Formula, Symmetry, Case, measured, Method, Remark, Result
cubic BaSi2, -, biaxially strained by +1.2% in the (001) plane, "BaSi2 (Pnma): smallest direct gap 1.39 eV (film, 500 nm, 295 K, direct absorption edge from photocurrent spectrum)", r2SCAN, doubtful: the gap is so narrow that the bands may be crossed or inverted, calculated minimum vertical band gap 0.175 eV
AgDyLa2, I4/mmm, -, -, HSE12, -, calculated E_gap 0.0 eV
RuRh4Si5, Cmmm, -, -, PET-OMat-S (machine-learned potential), -, compression modulus 207 GPa
AlTlPo2, I4/mcm, biaxially strained by +4.5% in the (001) plane, -, M11-L, -, photon energy at which the absorption coefficient reaches 10 μm⁻¹ 2.097 eV; reflectance (589 nm) 33.27 %; n(589 nm) 3.660; extinction coefficient k at 589 nm 0.473; n(193 nm) 1.255; extinction coefficient k at 193 nm 2.082
Ag4Ni3Sr2, Fmmm, -, -, PBEsol, -, density of states N(E) averaged over approximately E_F ± 0.2 eV 0.487 states/eV per atom
HgGeBi2, I-42d, -0.8% strain applied along the [110] axis, -, r2SCAN, -, calculated E_gap 0.0 eV
Ga6TeSe2S3, P3m1, "ε = +1.5% along [1-100], all other strain components zero", -, PET-OMat-S+D3(BJ) (machine-learned potential), -, strain energy 1.516 meV per atom; tension-positive uniaxial stress 1.336 GPa
CoMn4V4, I4/mmm, -, -, r2SCAN, doubtful, heat of formation -0.1 eV per atom
SnRh2Ba, P6_3/mmc, -, -, r2SCAN, -, density of states N(E) averaged over approximately E_F ± 0.2 eV 0.645 states/eV per atom
Hf4AuHgC2, P-6m2, -, -, LAK, -, density of states N(E) averaged over approximately E_F ± 0.2 eV 0.500 states/eV per atom
GdTe2, P4/nmm, +2% strain applied along the [001] axis, -, PBEsol, -, mean atomic volume 29 A^3/atom
ZnPt4Ru, P4/mmm, -, -, PBEsol, -, stiffness matrix element C33 351.6 GPa; stiffness matrix element C44 115.6 GPa; VRH Poisson's ratio 0.323; polycrystalline longitudinal sound velocity 4.721 km/s; transverse sound velocity v_t of the polycrystalline aggregate 2.413 km/s; Debye temperature from elastic constants 331.1 K
PSb2Te4, R-3m, -, -, r²SCAN+rVV10, -, mean atomic volume 29 A^3/atom
MnPt2, C2/m, -, -, optPBE-vdW, -, calculated E_gap 0.0 eV
MoNb3Hf2N6, Amm2, -, -, SevenNet-0 (machine-learned potential), -, softest optical mode frequency at q = 0 (negative if unstable) 43.93 cm-1
WN, P6_3/mmc, -, -, AM05, -, calculated E_gap 0.0 eV
MoZrN2, P4/mmm, -, -, HSE06, -, calculated E_gap 0.0 eV
vacancy-ordered double perovskite ZrCs2I6, -, -, -, PBEsol, -, heat of formation -1.5 eV per atom
NiPt3O8, P-3m1, +2.25% biaxial strain in the (0001) plane, -, LDA+U, -, electron effective mass 2.36 m_e
SnHfSe2Te2, P3m1, P = 1.5 GPa, -, MS2, -, calculated E_gap 0.0 eV
Ir4Zr4Si3Ge, Pm, -1.5% strain applied along the [100] axis, -, PBEsol, -, calculated E_gap 0.0 eV
ZnAg4Sr, P-6m2, -, -, HSE06, -, calculated E_gap 0.0 eV
NaBiTi2O6, R3, +1.2% biaxial strain in the (0001) plane, "unstrained Na0.5Bi0.5TiO3 (alloy, rhombohedral perovskite, R3c): density 6.01 g/cm³ (ceramic, X-ray density, powder XRD Rietveld)", r2SCAN, -, lattice parameter a 5.530 Å; lattice parameter c 13.53 Å; density 5.888 g cm⁻³; avg. NN distance r_NN 1.981 Å; shortest Bi–X distance (X in the first shell) 2.301 Å; maximum first-shell bond length around bismuth 2.478 Å
BiSr2I, R-3m, -, -, GW (G₀W₀@HSE06), -, calculated E_gap 2.0 eV
MnCo3Pt2Ni2, P-4m2, -, -, r2SCAN, -, lattice parameter a 3.678 Å; lattice parameter c 7.312 Å; density 12.41 g cm⁻³; avg. NN distance r_NN 2.555 Å; shortest Co–X distance (X in the first shell) 2.529 Å; maximum first-shell bond length around cobalt 2.658 Å
SnAuZr, P6_3mc, -, -, PET-OMAD-S (machine-learned potential), -, compression modulus 111 GPa
BaAsO3, Fm-3m, -, -, HSE06, -, calculated E_gap 1.4 eV
YTi3N4, P63/mmc, -, -, HSE12s, -, density of states N(E) averaged over approximately E_F ± 0.4 eV 0.298 states/eV per atom; G_Hill 189.9 GPa; polycrystalline Young's modulus (Hill) 463.6 GPa; stiffness matrix element C11 515.2 GPa; stiffness matrix element C12 141.1 GPa; stiffness matrix element C13 159.6 GPa
Ni7Pd3, C2/m, -, -, PET-OMat-S (machine-learned potential), without LO-TO splitting, highest-frequency Γ mode without LO–TO splitting 261 cm-1
NiCoRu4Ta2, P4/mmm, -2% strain applied along the [001] axis, -, CHGNet 0.3.0 (machine-learned potential), doubtful: it relaxed to a cell whose proportions differ from the given one's by over 8%, mean atomic volume 14 A^3/atom
Ni4CoSi10, C2/m, -1% strain applied along the [001] axis, -, PBEsol, -, density of states N(E) averaged over approximately E_F ± 0.4 eV 0.232 states/eV per atom; strain energy 1.107 meV per atom; tension-positive uniaxial stress -2.707 GPa
HfZr3S8, C2/m, -, -, rev-vdW-DF2, -, calculated E_gap 0.7 eV